DFT results

[PET-OMat-S (machine-learned potential)] Ag4InSn2Sb (Pmm2, No. 25): formation energy = 0.0 eV/atom
[PET-OMat-S (machine-learned potential)] Ti2Ir3CuSi4 (P-4m2, No. 115), on the lattice of Zr2Ir3CuSi4: bulk modulus = 149 GPa
[SOGGA] La2YScO6 (P-6m2, No. 187): formation energy = -3.2 eV/atom
[LC-ωPBE] MnAl2TiO6 (R3), +0.5% biaxial strain in the (0001) plane (remark: not the ground state): largest spin moment on one atom = 4.322 μB
[r2SCAN meta-GGA] Hf4Ta4MnFe7 (P-43m, No. 215): formation energy = -0.1 eV/atom
[PET-OMAD-S (machine-learned potential)] Sc4Sb2PTe (P4/mmm, No. 123): volume = 23 Å³/atom
[HISS] PdNi4Cu4In3 (P3m1, No. 156), at 3 GPa: density of states within about 0.4 eV of the Fermi level = 0.297 states/eV per atom
[N12] RbIrSbO6 (P312, No. 149), +3.6% shear strain between [11-20] and [0001]: computed band gap = 0.0 eV
[mTASK] MgHg2S3 (Cc), +2.4% uniaxial strain along [010], other dimensions held: computed band gap = 1.9 eV
[PET-OMat-S (machine-learned potential)] Ga6AsSb5 (Pmm2, No. 25): bulk modulus = 46 GPa
[r2SCAN meta-GGA] Cr5Ir (P4/mmm), -3% biaxial strain in the (100) plane (remark: doubtful): net magnetic moment = 0.5 μB/atom
[PET-OMat-S (machine-learned potential)] Y2ZnN (Cmcm, No. 63) (remark: without LO-TO splitting): highest zone-center phonon frequency = 394 cm-1
[TM] TaCu5 (P-62m, No. 189), +1% uniaxial strain along [0001]: density of states within about 0.2 eV of the Fermi level = 0.424 states/eV per atom
[DFT (PBEsol)] PtZn8 (I4/mmm, No. 139), on the lattice of PtAu8: density of states within about 0.2 eV of the Fermi level = 0.350 states/eV per atom, elastic constant C11 = -7.94 GPa, elastic constant C12 = 73.38 GPa, elastic constant C13 = 13.65 GPa, elastic constant C33 = 44.84 GPa, elastic constant C44 = -43.76 GPa
[PET-OMat-S (machine-learned potential)] Mn3Sn (Fm-3m, No. 225), -1.5% uniaxial strain along [001] (remark: not the ground state): volume = 14 Å³/atom; vs experiment: unstrained Mn3Sn (P63/mmc): volume = 15.77 Å³/atom (diffraction)
[r²SCAN+D3(BJ)] C2H3AgClN (P21/m), at 1.5 GPa: volume = 12 Å³/atom
[DFT (PBEsol)] Ca3Ir2O6 (R-3c, No. 167) (remark: doubtful): hole mass (harmonic mean over directions) = 2.878 m_e
[r2SCAN meta-GGA] In2Al2AsSb3 (Fmm2, No. 42) (remark: doubtful): mean electron effective mass = 0.14 m_e
[r²SCANh] Ba2SrO3 (C2/m, No. 12), C2 order: computed band gap = 3.5 eV
[MS1] MgCdS2 (P3m1, No. 156), +2% biaxial strain in the (10-10) plane, other dimensions held: hole mass (harmonic mean over directions) = 0.605 m_e, energy relative to the unstrained cell = 6.981 meV/atom, mean in-plane stress, positive in tension = 2.447 GPa
[PET-OMat-S (machine-learned potential)] Co3Ni3GeSi5 (Pmm2): formation energy = -0.4 eV/atom
[OFR2] Ta2Zn (Fmmm, No. 69), +2% uniaxial strain along [010]: density of states within about 0.2 eV of the Fermi level = 0.760 states/eV per atom, mean Fermi velocity = 4.407 10⁵ m/s
[TASK] Ag2MgSiSeTe3 (Cm) (remark: doubtful): mean electron effective mass = 0.24 m_e
[r²SCAN0] Cu2CdSnSe3Te (Aem2, No. 39) (remark: doubtful: it includes the strain energy of another functional's geometry): energy relative to the Cm order = 0.835 meV/atom